SrZnSb2 (Pnma): theory against experiment

### Volume
| source | value | notes |
|---|---|---|
| DFT (r2SCAN) | 28.19 Å³/atom | calculated |
| PET-OMAD-S (machine-learned potential) | 26.68 Å³/atom | calculated |
| r2SCAN+rVV10 | 27.6 Å³/atom | calculated |
| DFT-PBEsol | 26.79 Å³/atom | calculated |
| DFT-PBE | 28.48 Å³/atom | calculated |
| measured | 28.08 Å³/atom | diffraction |